Ag2AuSn4 (C2/m, No. 12), (001) facet, d_slab = 16.6 Å; r2SCAN meta-GGA; surface energy σ: 0.62 J m-2
O4PtTi (I4_1md, No. 109), nitrogen replacing oxygen (N_{O}) (next to 2 Pt and 1 Ti), 1 of 24 replaced; r2SCAN meta-GGA; lattice constant a: 6.502 Å; lattice parameter c: 6.095 Å; average bond length at the dopant site (3 nearest neighbors): 2.003 Å; relative change in mean atomic volume: 0.303 %
AlGa3P2Sb2 (P3m1, No. 156), (11-20) facet, d_slab = 10.2 Å; DFT (PBEsol); surface energy σ: 0.45 J m-2
CaSnO3 (R-3), Lu substituting for Ca, 12.5% Lu; DFT (PBEsol); calculated max. energy gap near E_F: 2.828 eV; calculated energy gap between occupied and unoccupied states: 0.000 eV; vs experiment: undoped CaSnO3 (R-3): band gap 4.4 eV (powder, optical absorption)
Ag2La3Pt7 (C2/m, No. 12), neutral platinum monovacancy (V_{Pt}) (7-fold site), 36-atom supercell; r2SCAN meta-GGA; mean outward relaxation of the nearest neighbours around the defect: -0.040 Å; maximum atomic displacement in the host lattice: 0.325 Å
Ba3In4Sr2 (P-3m1, No. 164), (10-11) facet, d_slab = 13.8 Å; r2SCAN meta-GGA; work function φ: 2.26 eV
Ni3Sn2 (R-3m), (10-11) surface, 8.8 Å film; HISS; calculated E_g: 0.00 eV
SrScCuTe3 (Cmcm), (110) surface, 12.1 Å film; GAM; ionisation energy: 4.37 eV
ordered W0.6875Mo0.3125 (Pm, No. 6), neutral tungsten monovacancy (V_{W}) (site 3 of 8), in the tungsten-rich limit, using a cell of 32 atoms; PET-OMat-S (machine-learned potential); formation enthalpy: 3.30 eV
wolframite-type NiMoO4 (P2/c); r2SCAN meta-GGA (remark: not the ground state); lattice constant a: 4.571 Å; unit-cell parameter b: 5.667 Å; lattice parameter c: 4.858 Å
GaPt9V2 (P4/mmm, No. 123); r2SCAN meta-GGA; N(E) within ~0.4 eV of E_F: 0.743 states/eV per atom; spin polarisation near the Fermi level: 47.11 %; highest spin moment of any atom: 1.411 μB
Ba3LaO4 (C2/m, No. 12), (010) facet, d_slab = 3.8 Å; r2SCAN meta-GGA; surface energy σ: 0.50 J m-2
K2Se4SnZr (P2/m, No. 10), neutral selenium monovacancy (V_{Se}) (next to 3 K, 1 Sn and 2 Zr), 32-atom supercell; SOGGA11-X (remark: doubtful: a hybrid seldom loses a moment, so this one has probably kept a false state from its start); calculated max. energy gap near E_F: 1.999 eV; calculated energy gap between occupied and unoccupied states: 1.999 eV; total spin moment m_s of the cell: 0.000 μB; highest spin moment of any atom: 0.252 μB
AlCoTi (P6_3/mmc, No. 194), (10-10) facet, d_slab = 10.8 Å; HSE06 hybrid DFT; work function φ: 3.39 eV
Ta14WMo (P4/mmm), neutral Ta vacancy (site 2 of 5), 32-atom cell, from the pure elements; DFT-LDA (remark: doubtful: it includes the strain energy of another functional's geometry); formation enthalpy: 3.73 eV
Au2SnTi (P4/mmm, No. 123), neutral titanium monovacancy (V_{Ti}), 32-atom supercell; HSE06 hybrid DFT; N(E) within ~0.4 eV of E_F: 0.487 states/eV per atom
MnRuNiAl (F-43m), (110) surface, 4.1 Å film; PBEsol+DMFT; long-time d-shell moment in the paramagnet (maximum over sites): 3.695 μB; largest instantaneous d-shell magnetic moment: 3.833 μB
F6FeFr3 (Fm-3m, No. 225), (110) facet, d_slab = 10.1 Å; r2SCAN meta-GGA; magnetic moment: 0.50 μ_B/atom
Al2Ga3InSe3Te3 (Cm, No. 8); rev-vdW-DF2; InGa5Te3Se3–InAl5Te3Se3 mixing energy (Cm endmembers as reference): -18.31 meV/atom
Te3Ti2 (C2/m, No. 12); TM; N(E) within ~0.2 eV of E_F: 0.810 states/eV per atom
InAl4AsSb4 (R3m); MS1; CBM effective mass: 0.11 m_0
Cd4S3Se2Zn (Cm, No. 8); DFT (PBEsol); atomic volume: 24.7 A^3/atom
Al9CuNiPt4 (Cm, No. 8), neutral platinum monovacancy (V_{Pt}) (site 1 of 4), 45-atom supercell; r²SCAN+rVV10+SOC; N(E) within ~0.4 eV of E_F: 0.421 states/eV per atom
Ag2S6TiV2 (C2/m, No. 12), (010) facet, d_slab = 9.9 Å; r2SCAN meta-GGA; surface energy σ: 0.35 J m-2